monoclinic Be$_{3}$O$_{3}$SeZn (space group Pm), uniaxially strained by +1.5% along [100]
functional: rSCAN
calculated minimum direct band gap: 0.705 eV

tetragonal GeO$_{4}$Th (space group I4$_{1}$/amd), uniaxially strained by -1% along [100]
functional: PBEsol
atomic volume: 14 Å3/atom
observed: unstrained GeO4Th (I41/amd): volume = 14.24 Å³/atom (diffraction)

MgO (space group Fm-3m)
functional: TPSS
G$_{VRH}$: 125.8 GPa
Young's modulus (Voigt–Reuss–Hill average): 298.2 GPa
elastic stiffness c11: 292.9 GPa
elastic stiffness c12: 90.26 GPa
elastic stiffness c44: 145.4 GPa
observed: shear modulus = 130.8 GPa (periclase, single crystal, 298 K, Hill average from single-crystal moduli), Young's modulus = 332 GPa (Kodak Irtran 5), C11 = 286 GPa (single crystal, 293 K, ultrasonic), C12 = 95.4 GPa (rocksalt, single crystal, Brillouin scattering), C44 = 155 GPa

rhombohedral Co$_{3}$PtSi$_{4}$ (space group R3)
functional: GFN1-xTB (tight binding)
remark: without LO-TO splitting
highest optical phonon frequency at Γ: 391 1/cm

orthorhombic BC$_{2}$N (space group Pmm2), -2.25% biaxial strain parallel to (100), zero out-of-plane strain
functional: PBE
calculated minimum direct band gap: 1.938 eV

orthorhombic Co$_{2}$Fe$_{3}$Ni (space group Cmmm), -1% isotropic strain within the (001) plane
functional: EAM (force field)
remark: doubtful: it relaxed to a cell whose proportions differ from the given one's by over 8%
energy relative to the unstrained structure: 0.701 meV/atom
average in-plane stress (σ$_{xx}$ + σ$_{yy}$)/2 (tensile > 0): -0.963 GPa

Pd4Ni3 (space group R-3m), spins ferromagnetic
functional: PW91
remark: doubtful: it includes the strain energy of another functional's geometry
ΔH$_{f}$: 0.1 eV atom⁻¹

rhombohedral Br$_{3}$InMn (space group R3m)
functional: PBEsol
remark: not the ground state; doubtful
directionally averaged hole effective mass (harmonic mean): 0.410 mₑ

Ba6AgIn (space group P-6m2)
functional: r²SCAN
DOS within ~0.2 eV of E$_{F}$: 1.299 states/eV per atom

CaLi9Co2 (space group P6/mmm)
functional: PBEsol
ΔH$_{f}$: 0.3 eV atom⁻¹

orthorhombic GeO$_{4}$Zr (space group Pmn2$_{1}$), -1.5% isotropic strain within the (100) plane
functional: rigid-ion Morse (force field)
atomic volume: 11 Å3/atom
observed: unstrained GeO4Zr (I41/a): volume = 10.41 Å³/atom (diffraction)

14H-CSi, -0.75% isotropic strain within the (10$\bar{1}$0) plane
functional: PBE
atomic volume: 10 Å3/atom
observed: unstrained CSi (P3m1): volume = 10.35 Å³/atom (diffraction)

orthorhombic N$_{2}$SiZn (space group Pna2$_{1}$), uniaxially strained by +1.5% along [100]
functional: r²SCAN
directionally averaged hole effective mass (harmonic mean): 1.142 mₑ
energy relative to the unstrained structure: 2.327 meV/atom
uniaxial stress (tension positive): 4.945 GPa

trigonal ordered WS$_{1.5}$Te$_{0.5}$ (space group P3m1)
functional: PBE+D3(BJ)
a: 3.234 Å
c-axis lattice parameter: 12.52 Å
volumetric mass density: 8.659 g/cc
average nearest-neighbor distance: 2.466 Å

tetragonal AlAs$_{2}$HfTl (space group P$\bar{4}$m2)
functional: PET-OMat-S (machine-learned potential)
remark: without LO-TO splitting
highest optical phonon frequency at Γ: 272 1/cm

orthorhombic CoCuGe$_{2}$ (space group Pmn2$_{1}$), +1% isotropic strain within the (100) plane
functional: PBEsol
maximum first-shell bond length around germanium: 2.835 Å
perpendicular strain ε$_{⊥}$ along the (100) normal: -1.338 %

orthorhombic CN$_{2}$Nb$_{2}$Ta (space group Immm)
functional: LAK
DOS within ~0.2 eV of E$_{F}$: 0.413 states/eV per atom

monoclinic AgGa$_{2}$Li (space group P2/m)
functional: MACE-MPA-0 (machine-learned potential)
ΔH$_{f}$: -0.2 eV atom⁻¹

trigonal AlCu$_{3}$In$_{2}$O$_{6}$ (space group P$\bar{3}$m1)
functional: PBE
remark: doubtful
directionally averaged hole effective mass (harmonic mean): 1.208 mₑ

hexagonal Pb$_{2}$SnTi$_{12}$Tl (space group P$\bar{6}$m2)
functional: PBEsol
remark: without LO-TO splitting
highest optical phonon frequency at Γ: 265 1/cm

monoclinic HfSi$_{8}$TaTi$_{2}$ (space group Pm), pressurized to 8 GPa
functional: r²SCAN
maximum first-shell bond length around tantalum: 2.771 Å
ΔV/V: -5.056 %

β-Cu$_{2}$HgI$_{4}$, uniaxially strained by +2.4% along [110]
functional: LDA
directionally averaged hole effective mass (harmonic mean): 0.348 mₑ

hexagonal MoReS$_{4}$ (space group P$\bar{6}$m2), pressurized to 1.5 GPa
functional: PBE+D3(BJ)
DOS within ~0.2 eV of E$_{F}$: 0.524 states/eV per atom

orthorhombic ordered Mg$_{0.25}$Zn$_{0.75}$O (space group Pmm2), uniaxially strained by -0.8% along [100]
functional: PBE+U
remark: doubtful
directionally averaged hole effective mass (harmonic mean): 0.732 mₑ